DFT results

We ran r²SCAN+rVV10 on PdHBr4 [#15] and found that its atomic volume is 28 Å^3/atom.
When BaYbAsCl [#160] is calculated with r²SCAN+rVV10, the atomic volume is 30 Å^3/atom.
We ran r²SCAN+rVV10 on C7H2Ag2O6 [#15] and found that its atomic volume is 10 Å^3/atom. As measured, it has a volume of 11.17 Å³/atom (296 K, diffraction).
We ran DFT-r2SCAN on Mg2NiIn2 [#72] and found that its atomic volume is 20 Å^3/atom.
When K2PtU3O12 [#166] is calculated with DFT-r2SCAN, the atomic volume is 18 Å^3/atom.
When Ba6As2NTe [#14] is calculated with r²SCAN+rVV10, the atomic volume is 37 Å^3/atom.
When RbYPuBr6 [P-31c] is calculated with r²SCAN+rVV10, the atomic volume is 38 Å^3/atom.
When Mn3NiPd4 [#69] is calculated with DFT-r2SCAN, the atomic volume is 14 Å^3/atom.